With PBE, we obtain for neutral antisite chlorine on the bromine sublattice in ordered AuCl₀.₅Br₀.₅ (I4₁md, #109) (under -2.4% of biaxial strain in the (001) plane, 32-atom cell) a computed widest gap near the Fermi level of 2.057 eV and a computed gap between filled and empty levels of 2.057 eV. Calculations on the (11-20) surface of MoP (P-6m2) (9.6 Å film) with r2SCAN yield a surface energy of 2.58 J/m2. Calculations on L10 NiFe (P4/mmm) with PBE yield a volume of 11.3 Å³/atom. Measurements on it find a volume of 11.49 Å³/atom (diffraction). With PBEsol, we obtain for CdZnSSe (P3m1, #156) a computed smallest direct gap of 0.591 eV. Experiment gives Cd0.5Zn0.5S0.5Se0.5 (wurtzite, P63mc) a band gap of 2.43 eV (film, 300 K, optical transmission). With PBEsol, we obtain for TiCrP (P-62m) a density of states within about 0.2 eV of the Fermi level of 0.527 states/eV per atom. With PBEsol, we obtain for neutral copper in an interstitial position in 4H-zinc sulfide (P6₃mc, #186) (32-atom cell, S-rich) a formation energy of 2.90 eV. With PBEsol, we obtain for Li₃AlGa₂O₆ (C2/m, #12) a formation energy of -2.32 eV/atom. Calculations on ordered Hf₀.₅Ti₀.₅Si₂ (Amm2, #38) with PBEsol yield a formation energy of -0.66 eV/atom. With r²SCAN+rVV10, we obtain for a sheet of 2H-lead iodide (1 layer) an electron affinity of 3.64 eV. With LDA, we obtain for the (11-20) surface of LaYO3 (P3m1) (7.6 Å film) an ionization potential of 4.54 eV. Calculations on an aluminum atom occupying a tin lattice site (site 2 of 2) in ordered Sn₀.₂Si₀.₃Ge₀.₅ (Cm, #8) (1 in 6) with MACE-MPA-0 (machine-learned potential) yield a substitution energy of -0.18 eV. With PET-OMAD-S (machine-learned potential), we obtain for Sn2S3Se (Ima2) a formation energy of -0.41 eV/atom.